DFT results

Formula, Space group, Method, "E_g (r2SCAN, no SOC) [eV]", experimental value
NaCaYH6, P-6, r²SCAN, 3.61, -
hexagonal WMoS4, "P-6m2, No. 187", r²SCAN, 1.00, "WMoS4 (alloy, P63/mmc): band gap 1.4 eV (photoluminescence at ambient conditions)"